Computed values

Calculations on the (101) surface of tetragonal RbCaCl₃ (space group P4/mbm, no. 127) (thickness t = 6.5 Å) with PBEsol yield an E_surf of 0.2 J/m².
Calculations on substitutional Ga on the Al site (Ga_{Al}) (next to 11 Al and 1 Ge) in tetragonal Al₈Ge (space group I4/mmm, no. 139) (1 in every 24 substituted) with r2SCAN yield a cell parameter along the c axis of 3.948 Å, a mean dopant–neighbour distance over the 12 closest atoms of 2.839 Å and a relative change in volume per atom of 0.430 %.
Calculations on a neutral Ti vacancy in Ti6Sn2O (space group P-3m1) (27-atom cell) with HSEsol yield an average DOS within approximately ±0.4 eV of the Fermi level of 0.628 states/eV per atom.
With HSE06, we obtain for the (110) surface of orthorhombic Pd₅Sn₂ (space group Ibam, no. 72) (thickness t = 11.5 Å) a calculated band gap of 0.0 eV.
With HSE06, we obtain for the (110) surface of tetragonal Ru₂Co₂CuAl₅ (space group P4/mmm, no. 123) (thickness t = 8.4 Å) (remark: doubtful: it includes the strain energy of another functional's geometry) an E_surf of 2.2 J/m².
Calculations on the (101̄0) surface of trigonal Ti₆N₂O (space group P3̄1m, no. 162) (thickness t = 8.9 Å) with PBEsol yield an E_surf of 2.8 J/m².
With BEEF-vdW, we obtain for substitutional Ta on the Ca site (Ta_{Ca}) (11-fold site) in monoclinic Ca₂CuGe₂ (space group C2/m, no. 12) (1 in every 12 substituted) an average DOS within approximately ±0.4 eV of the Fermi level of 0.332 states/eV per atom.
Calculations on a neutral vacant In site (Va_{In}) (site 2 of 3) in monoclinic Sr₂AuIn₃ (space group Cm, no. 8) (supercell size: 24 atoms) with r2SCAN+D3(BJ)-ATM yield an average DOS within approximately ±0.4 eV of the Fermi level of 0.498 states/eV per atom.
With HSE06, we obtain for trigonal PtCu₂Al₂ (space group P3m1, no. 156) (remark: doubtful: it includes the strain energy of another functional's geometry) a formation energy from the elements of -0.5 eV/atom.
With N12, we obtain for a neutral Au interstitial (Auᵢ) in tetragonal Au₂Ag (space group I4₁/amd, no. 141) (24-atom cell, Au-rich growth conditions) (remark: doubtful: it includes the strain energy of another functional's geometry) a formation energy E_f of 4.1 eV.
Calculations on Ti2Co3Ir2Pt (space group C2/m) with MACE-MPA-0 (machine-learned potential) yield a formation energy from the elements of -0.5 eV/atom.
Calculations on the (112̄0) surface of rhombohedral HgSnBi₂ (space group R3̄m, no. 166) (thickness t = 6.6 Å) with optB86b-vdW (remark: doubtful: it includes the strain energy of another functional's geometry) yield an E_surf of 0.5 J/m².
Calculations on the (110) surface of tetragonal BaYPt₂ (space group P4/mmm, no. 123) (thickness t = 5.0 Å) with PBEsol+SOC (remark: doubtful) yield an average DOS within approximately ±0.2 eV of the Fermi level of 0.491 states/eV per atom.
Calculations on the (001) surface of orthorhombic Y₂Se₃ (space group Fddd, no. 70) (thickness t = 12.1 Å) with HISS yield a calculated minimum direct band gap of 3.069 eV.
With r2SCAN, we obtain for substitutional vanadium on the Zr site in a sheet of Hf₂ZrS₄Se₂ (1 in every 4 substituted) an a-axis length of 6.363 Å, a b of 11.03 Å, a thickness d from the bottommost to the topmost atom of 3.224 Å, a mean dopant–neighbour distance over the 6 closest atoms of 2.473 Å and a change in the in-plane area per atom of -1.486 %.
With HISS, we obtain for the (110) surface of tetragonal TaMo₂ (space group P4/mmm, no. 123) (thickness t = 6.7 Å) a calculated band gap of 0.0 eV.
Calculations on triclinic CdIn₁₅P₈As₆Sb₂ (space group P1, no. 1) with PBEsol yield a calculated electronic gap between occupied and empty levels of 0.000 eV.
Calculations on the (100) surface of tetragonal Ir₈Co (space group I4/mmm, no. 139) (thickness t = 4.0 Å) with PBEsol yield a magnetization M of 0.3 μB per atom.
With r2SCAN+D3(BJ), we obtain for a 2D slab of monoclinic Sn₃S₂Se₄ (space group C2/m, no. 12) (1 monolayer) a formation energy from the elements of -0.4 eV/atom.
With HSE06, we obtain for monoclinic LaPdCuSn₂ (space group P2₁/m, no. 11) a calculated band gap of 0.0 eV.
Calculations on a neutral vacant As site (Va_{As}) in triclinic Y₆As₂PS₃ (space group P1̄, no. 2) (36 atoms per supercell, pure elements as reference) with PBEsol yield a formation energy E_f of 3.4 eV.
With HSE06+D3(BJ), we obtain for a 2D slab of monoclinic TaMo₃ReS₁₀ (space group Cm, no. 8) (1 monolayer) an ionization energy of 5.7 eV.
With PBEsol, we obtain for substitutional I on the Se site (I_{Se}) (site 1 of 2) in orthorhombic Cu₃PS₂Se₂ (space group Pmn2₁, no. 31) (1 in every 8 substituted) an energy of substitution of 0.9 eV.
With r2SCAN, we obtain for the (100) surface of tetragonal Sc₄Ru₃Fe (space group I4/mmm, no. 139) (thickness t = 6.7 Å) a work function φ of 4.2 eV.
With r2SCAN, we obtain for a neutral vacant Cs site (Va_{Cs}) (18-fold site) in rhombohedral ordered Cs₁.₅Li₁.₅As (space group R3̄m, no. 166) (supercell size: 32 atoms) a total spin moment per cell of 0.999 Bohr magnetons and a maximum site-projected spin moment of 0.055 Bohr magnetons.
With HSE06, we obtain for the (110) surface of tetragonal Ta₂VFe (space group P4/mmm, no. 123) (thickness t = 4.3 Å) an average DOS within approximately ±0.2 eV of the Fermi level of 0.503 states/eV per atom, a spin polarization near the Fermi level of -27.14 % and a maximum site-projected spin moment of 2.297 Bohr magnetons.
Calculations on Bi substituting for S in chalcopyrite CuGaS2 (space group I-42d) (1 in 16) with DD-RSH-CAM (remark: doubtful) yield a calculated max. energy gap near EF of 0.875 eV. In experiments on undoped CuGaS2 (chalcopyrite, I-42d), the band gap is 2.4 eV.
Calculations on Sn3Cu2Ag (space group R-3c) with r2SCAN-L (remark: doubtful: it includes the strain energy of another functional's geometry) yield a mixing energy relative to SnCu and SnAg in the P63/mmc structure of 26.91 meV atom⁻¹.
Calculations on La substituting for Ta in Ta3Sn (space group Pm-3n) (1 in 24) with HSEsol yield an average DOS within approximately ±0.4 eV of the Fermi level of 0.678 states/eV per atom.
With r2SCAN, we obtain for rhombohedral BaThSb₂ (space group R3̄m, no. 166) an atomic volume of 38 A^3/atom.
Calculations on monoclinic In₂GeTe₆ (space group C2/c, no. 15) with PBEsol yield a bulk modulus of 15 GPa.
With PBEsol, we obtain for a film with its surfaces parallel to the (110) planes of AgBSe₂ (≈8-Å-thick layer, indices in the ordered crystal's lattice basis) an E_vac − E_CBM of 3.8 eV.